Ga5InPAs5 (P2, no. 3), Se-on-As substitution (site 3 of 3), 1 in 10; HSE06; theoretical widest gap near the Fermi level: 0.961 eV; theoretical gap between filled and empty levels: 0.000 eV
chalcopyrite silver aluminum sulfide; RS-DDH; theoretical widest gap near the Fermi level: 3.447 eV; theoretical gap between filled and empty levels: 3.447 eV [observed: band gap = 3.13 eV (chalcopyrite)]
lithium niobite (P6_3/mmc, no. 194), Cu-on-Nb substitution, 1 in 8; HSE06; theoretical widest gap near the Fermi level: 0.244 eV; theoretical gap between filled and empty levels: 0.000 eV
BaCaPb (Pnma); vdW-DF-cx; theoretical widest gap near the Fermi level: 0.368 eV; theoretical gap between filled and empty levels: 0.368 eV
magnesium mercury zinc sulfide MgHg2ZnS4 (P3m1, no. 156), Cu-on-Hg substitution (site 2 of 2), 1 in 8; HSE06 (remark: doubtful); theoretical widest gap near the Fermi level: 1.367 eV; net spin moment of the cell: 0.000 μB; largest spin moment on one atom: 0.000 μB
ZnO (P3m1), Ag substituting for Zn, 1 in 18; r²SCANh; theoretical widest gap near the Fermi level: 1.314 eV; theoretical gap between filled and empty levels: 0.000 eV; net spin moment of the cell: 1 μB; largest spin moment on one atom: 0.273 μB [observed: undoped ZnO (P63mc): band gap = 3.4 eV (298 K)]
Ga6InP2As5 (Cm, no. 8); HSE06; theoretical widest gap near the Fermi level: 1.490 eV; theoretical gap between filled and empty levels: 1.490 eV
Hf3Sn2S3Se7 (P3m1); HSE06+D3(BJ); theoretical widest gap near the Fermi level: 1.272 eV; theoretical gap between filled and empty levels: 1.272 eV
spinel magnesium orthogermanate, Cu-on-Ge substitution, 1 in 8; PBEsol; theoretical widest gap near the Fermi level: 2.495 eV; theoretical gap between filled and empty levels: 0.375 eV [observed: Mg2GeO4 (spinel, Fd-3m): optical gap = 5.1 eV (film, spectroscopic ellipsometry)]
vanadium pentoxide (Fdd2, no. 43), neutral O vacancy (site 2 of 3), 28-atom cell; HSEsol (remark: doubtful); theoretical widest gap near the Fermi level: 2.205 eV [observed: undoped V2O5 (orthorhombic layered (Pmmn)): optical gap = 2.38 eV (optical reflectance)]
indium gallium aluminum phosphide InGaAl4P6 (P3m1, no. 156), Zn-on-In substitution, 1 in 4; B3PW91 (remark: doubtful: the k-mesh, or the interpolation on it, may be too coarse); theoretical widest gap near the Fermi level: 1.624 eV
KNa2SbCl6 (R3), Mg substituting for Na (site 1 of 2), 1 in 8; HSE06; theoretical widest gap near the Fermi level: 3.592 eV; theoretical gap between filled and empty levels: 0.000 eV; net spin moment of the cell: 1 μB; largest spin moment on one atom: 0.131 μB
Pt2HfS3Se3, isolated sheet; PBEsol; theoretical widest gap near the Fermi level: 0.559 eV; theoretical gap between filled and empty levels: 0.559 eV
tungsten trioxide (P-42_1m, no. 113); mTASK; theoretical widest gap near the Fermi level: 2.025 eV; theoretical gap between filled and empty levels: 2.025 eV [observed: WO3 (phase not stated): band gap = 2.7 eV (indirect, approximate)]
rubidium potassium copper arsenide RbK3Cu2As2 (Pm, no. 6); HSE06; theoretical widest gap near the Fermi level: 1.766 eV; theoretical gap between filled and empty levels: 1.766 eV
InSbSe (Cm, no. 8), Te-on-Se substitution (site 2 of 2), 1 in 12; GW (G0W0 from r²SCAN); theoretical widest gap near the Fermi level: 1.727 eV; theoretical gap between filled and empty levels: 1.727 eV
AuCuRb2Cl2Br4 (I4/mmm, no. 139), S-on-Br substitution, 1 in 12; HSE06; theoretical widest gap near the Fermi level: 1.817 eV; theoretical gap between filled and empty levels: 1.025 eV; net spin moment of the cell: 1 μB; largest spin moment on one atom: 0.576 μB
H4NI (P4/nmm), neutral I vacancy, 48-atom cell; DD-RSH-CAM; theoretical widest gap near the Fermi level: 3.552 eV; theoretical gap between filled and empty levels: 1.422 eV; net spin moment of the cell: 0.999 μB; largest spin moment on one atom: 0.023 μB
silver tricyanomethanide (Ima2, no. 46), Br-on-Ag substitution, 1 in 4; revTPSS; theoretical widest gap near the Fermi level: 2.030 eV; theoretical gap between filled and empty levels: 2.030 eV
InGaAl3As5 (Cm), neutral As vacancy (site 4 of 5), 30-atom cell; RS-DDH (remark: doubtful: a missing or small moment may come from starting with too little spin, or none); theoretical widest gap near the Fermi level: 0.770 eV; net spin moment of the cell: 0.000 μB; largest spin moment on one atom: 0.000 μB
indium zirconium fluoride In2ZrF6 (P-3m1, no. 164), Tl-on-In substitution, 16.7% Tl; HSE06; theoretical widest gap near the Fermi level: 4.113 eV; theoretical gap between filled and empty levels: 4.113 eV
cesium cadmium indium phosphide CsCdInP2 (C2/m, no. 12), Se-on-P substitution (3-fold site), 1 in 12; LDA; theoretical widest gap near the Fermi level: 0.359 eV; theoretical gap between filled and empty levels: 0.000 eV
Ni2VPO7 (Cm); HSE06; theoretical widest gap near the Fermi level: 3.745 eV; theoretical gap between filled and empty levels: 3.745 eV; largest spin moment on one atom: 1.762 μB
magnesium gallium tin nitride MgGaSnN3 (Cc, no. 9), neutral Mg on the Sn site, 36-atom cell; r²SCANh; theoretical widest gap near the Fermi level: 1.238 eV; theoretical gap between filled and empty levels: 0.811 eV; net spin moment of the cell: 2 μB; largest spin moment on one atom: 0.650 μB
Al5PAsSb3 (R3m); HISS; theoretical widest gap near the Fermi level: 1.368 eV; theoretical gap between filled and empty levels: 1.368 eV
rubidium zinc phosphide RbZn4P3 (R-3m, no. 166), Te-on-P substitution (4-fold site), 1 in 12; HSE06; theoretical widest gap near the Fermi level: 0.873 eV; theoretical gap between filled and empty levels: 0.000 eV
germanium dioxide (Pnma, no. 62); LDA; theoretical widest gap near the Fermi level: 2.906 eV; theoretical gap between filled and empty levels: 2.906 eV [observed: GeO2 (rutile, P42/mnm): band gap = 4.68 eV (10 K, optical absorption)]
strontium orthogermanate (P2_1/c, no. 14), H-on-O substitution (site 3 of 4), 1 in 16; HSEsol; theoretical widest gap near the Fermi level: 3.018 eV; theoretical gap between filled and empty levels: 1.601 eV; net spin moment of the cell: 1 μB; largest spin moment on one atom: 0.211 μB
orthorhombic strontium zirconate (Pnma, no. 62), Ca-on-Sr substitution, 1 in 8; ωB97X; theoretical widest gap near the Fermi level: 10.54 eV; theoretical gap between filled and empty levels: 10.54 eV
lithium lanthanum aluminum oxide Li2LaAlO4 (I-42m, no. 121); PBEsol; theoretical widest gap near the Fermi level: 4.663 eV; theoretical gap between filled and empty levels: 4.663 eV
Sr2PbO4-type cadmium stannate, neutral Sn self-interstitial, 28-atom cell; HSE06; theoretical widest gap near the Fermi level: 0.496 eV; theoretical gap between filled and empty levels: 0.496 eV
InGa6P3As4 (R3m), neutral Ga vacancy (site 3 of 6), 42-atom cell; PBEsol (remark: doubtful: it relaxed to a cell whose proportions differ from the given one's by over 8%); theoretical widest gap near the Fermi level: 0.211 eV; theoretical gap between filled and empty levels: 0.000 eV